Task: estimate the optPBE-vdW result for RuPtO4 (space group Cmmm) (remark: without LO-TO splitting).
Answer: top optical phonon 690 cm-1

Q: What does r2SCAN+rVV10 give for GeBi2Te4 (space group R-3m) (-1.5% uniaxial strain along [1-100]) (remark: without LO-TO splitting)?
A: The top optical phonon is 155 cm-1.
In experiments on unstrained GeBi2Te4 (R-3m), the highest zone-centre phonon is 152 cm⁻¹ (single crystal, 300 K, Raman scattering).

Task: estimate the PBEsol result for Ga$_{7}$NSb$_{6}$ (space group I-4m2) (remark: without LO-TO splitting).
Answer: top optical phonon 280 cm-1

Task: estimate the AM05 result for CoSiTa (space group F-43m) (remark: without LO-TO splitting).
Answer: top optical phonon 345 cm-1

Task: estimate the PBEsol result for hexagonal Mn$_{3}$Sn (space group P6$_{3}$/mmc) (remark: without LO-TO splitting).
Answer: top optical phonon 289 cm-1

Task: estimate the r2SCAN result for Al$_{5}$AsP$_{2}$Sb$_{2}$ (space group R3m) ((0001) in-plane biaxial strain of -1%) (remark: without LO-TO splitting).
Answer: top optical phonon 450 cm-1

Q: What does rVV10 give for GeS$_{5}$Sc$_{2}$Sn (space group R3m) (remark: without LO-TO splitting)?
A: The top optical phonon is 335 cm-1.

Task: estimate the r2SCAN result for B$_{2}$FeInO$_{6}$ (space group R-3) (remark: not the ground state; without LO-TO splitting).
Answer: top optical phonon 1230 cm-1

Task: estimate the PBEsol result for Cs$_{6}$OTe$_{2}$ (space group P-3m1) (remark: without LO-TO splitting).
Answer: top optical phonon 221 cm-1

Task: estimate the r2SCAN result for CoRuSi$_{3}$V (space group R3m) ((0001) in-plane biaxial strain of +2%) (remark: without LO-TO splitting).
Answer: top optical phonon 349 cm-1

Task: estimate the PBEsol result for AgSnSr (space group P6$_{3}$/mmc) (remark: without LO-TO splitting).
Answer: top optical phonon 151 cm-1

Q: What does GFN1-xTB (tight binding) give for 2H-tungsten(IV) selenide (under +3.6% shear between [11-20] and [1-100]) (remark: without LO-TO splitting)?
A: The top optical phonon is 311 cm-1.
In the lab, unstrained WSe2 (P63/mmc) shows a highest zone-centre phonon of 310 cm⁻¹ (resonant Raman scattering).

Q: What does PET-OMat-S (machine-learned potential) give for ordered Rb₀.₈K₀.₂H (space group No. 166) (remark: without LO-TO splitting)?
A: The top optical phonon is 702 cm-1.

Q: What does r2SCAN give for Al$_{2}$GaN$_{3}$ (space group Imm2) (remark: without LO-TO splitting)?
A: The top optical phonon is 729 cm-1.

Task: estimate the r2SCAN result for CsMgInBr2Cl4 (space group C2) (remark: without LO-TO splitting).
Answer: top optical phonon 301 cm-1

Q: What does r2SCAN give for Br$_{6}$KNaPb$_{2}$ (space group R3) (+2.4% axial strain along [1-100] at fixed cross-section) (remark: without LO-TO splitting)?
A: The top optical phonon is 142 cm-1.